DFT results

Compound & Symmetry & System & Theory & Remark & Result & measured \\
\hline
KTlPb2Cl6 & #146 & - & PET-MAD-S 1.6 (machine-learned potential) & - & lowest zone-center optical phonon frequency (negative if imaginary) 39.24 1/cm & - \\
TiTa2V3N6 & #156 & - & PBEsol & - & atomic volume 9.4 Å³ per atom & - \\
Cs3Bi3Se5S & Cm & - & r2SCAN & - & mean nearest-neighbour (NN) distance of selenium for a coordination number of 3 2.981 Å; mean nearest-neighbour (NN) distance of sulfur for a coordination number of 3 2.877 Å & - \\
Ag2Si & #166 & - & AM05 & - & atomic volume 16.7 Å³ per atom & - \\
HfNbV4 & #216 & - & PBEsol & - & density of states within about 0.2 eV of the Fermi energy 1.773 states/eV per atom; arithmetic mean of the Voigt and Reuss shear moduli 16.30 GPa; modulus of elasticity (Hill average) 47.44 GPa; C11 197.1 GPa; C12 167.8 GPa; C44 17.48 GPa & - \\
InN & - & - & rev-vdW-DF2 & without LO-TO splitting & top zone-centre optical mode 560 1/cm & InN (F-43m): highest zone-centre phonon = 457 cm⁻¹ (film, Raman scattering) \\
NbIrTiAl & #216 & on the lattice of NbIrCuAl & LDA & - & density of states within about 0.2 eV of the Fermi energy 1.390 states/eV per atom; average Fermi velocity 2.633 10⁵ m/s; spin polarization around the Fermi energy 6.55 %; maximum atom-resolved spin moment 0.507 μ_B & - \\
YRu2GeSi & #107 & +3% biaxial strain in the (001) plane & HSE06 & - & lowest zone-center optical phonon frequency (negative if imaginary) 120.0 1/cm & - \\
MoSnPtS6 & Cm & - & HISS & doubtful & calculated band gap 0.49 eV & - \\
La2O2Se & P-3m1 & at 0.5 GPa & HSEsol & - & calculated min. direct gap 3.549 eV & - \\
YPd & #63 & -1.2% uniaxial strain along [010] & MEAM (force field) & - & lowest zone-center optical phonon frequency (negative if imaginary) 14.29 1/cm & - \\
C54 TiSi2 & Fddd & +2% biaxial strain in the (010) plane & HISS & - & density of states within about 0.2 eV of the Fermi energy 0.279 states/eV per atom & - \\
Ca2La4Hf2ON & #139 & - & PBEsol & - & density of states within about 0.2 eV of the Fermi energy 1.191 states/eV per atom; arithmetic mean of the Voigt and Reuss shear moduli 33.71 GPa; modulus of elasticity (Hill average) 85.64 GPa; C11 110.2 GPa; C12 40.03 GPa; C13 40.03 GPa & - \\
chalcopyrite ZnSnAs2 & - & -0.8% uniaxial strain along [001] & PBEsol & - & atomic volume 25.0 Å³ per atom & unstrained ZnSnAs2 (I-42d): volume = 25.04 Å³/atom (diffraction) \\
Ca3Hg2P4 & #12 & - & HSE06 & - & atomic volume 22.3 Å³ per atom & - \\
ScInAl2N4 & #12 & +2% biaxial strain in the (001) plane & TPSSh & - & calculated min. direct gap 2.793 eV & - \\
Ba4Hf3O10 & #139 & +0.75% shear strain between [100] and [001] & r2SCAN & - & strain energy 0.174 meV atom⁻¹; stress in shear 0.480 GPa & - \\
SrBiPO6 & #149 & on the lattice of BaBiPO6 & PBEsol & - & lowest zone-center optical phonon frequency (negative if imaginary) 86.86 1/cm; mean electronic dielectric constant ε∞ 4.368; n∞ (orientational average) 2.090 & - \\
TaSiC2 & #31 & - & SG4 & - & enthalpy of formation 0.09 eV per atom & - \\
Sb4O7 & P-1 & - & HSE06 & - & calculated min. direct gap 3.973 eV; arithmetic mean of the Voigt and Reuss shear moduli 37.70 GPa; modulus of elasticity (Hill average) 88.22 GPa; ν (Hill average) 0.170; polycrystalline P-wave velocity 3.979 km/s; aggregate shear-wave velocity VS 2.509 km/s & - \\
Nb & #70 & +0.75% biaxial strain in the (010) plane & EAM (force field) & - & strain energy 1.138 meV atom⁻¹; average in-plane stress (tensile positive) 1.306 GPa & - \\
HgSe & #62 & -2.25% biaxial strain in the (100) plane & HSE06+D3(BJ) & - & calculated band gap 0.73 eV & unstrained HgSe (F-43m): band gap = 0.0 eV (zero-gap material) \\
Mo2N & #166 & at 8 GPa & AM05 & without LO-TO splitting & top zone-centre optical mode 670 1/cm & - \\
V5Ge & #65 & - & LDA & - & density of states within about 0.2 eV of the Fermi energy 0.897 states/eV per atom & - \\
PtAu5 & Cmmm & -1.2% biaxial strain in the (100) plane & EAM (force field) & without LO-TO splitting & top zone-centre optical mode 219 1/cm & - \\
Ta2NbV3AsP5 & #8 & - & PBEsol & - & enthalpy of formation -0.91 eV per atom & - \\
Rh2Cu3Al3 & #189 & - & r2SCAN & - & density of states within about 0.2 eV of the Fermi energy 0.277 states/eV per atom & - \\
In2GaAlP4 & #156 & at 6 GPa & HSE06 & - & calculated band gap 1.73 eV & Al0.25Ga0.25In0.5P (alloy, F-43m) at ambient pressure: band gap = 2.25 eV (disordered alloy, at direct-indirect crossover composition) \\
Cs3RbS2 & P-4m2 & at 1 GPa & r2SCAN & - & change in cell volume -5.458 % & - \\
VS2 & #194 & - & r²SCAN+D3(BJ) & without LO-TO splitting & top zone-centre optical mode 444 1/cm & VS2 (P-3m1): highest zone-centre phonon = 390 cm⁻¹ (powder, 5 K, far-infrared absorption in a CsI pellet) \\
Cu2ZnGeS3Te & #8 & - & HSE06 & - & length of lattice vector a 7.837 Å; cell parameter along the b axis 7.678 Å; c lattice constant 6.742 Å; mass density 4.875 g/cc; average nearest-neighbor distance 2.326 Å; conventional unit cell angle β 124.8 deg & - \\
PbSi5 & C2/m & +2.4% biaxial strain in the (001) plane, other dimensions held & r2SCAN & - & strain energy 15.18 meV atom⁻¹; average in-plane stress (tensile positive) 4.197 GPa & - \\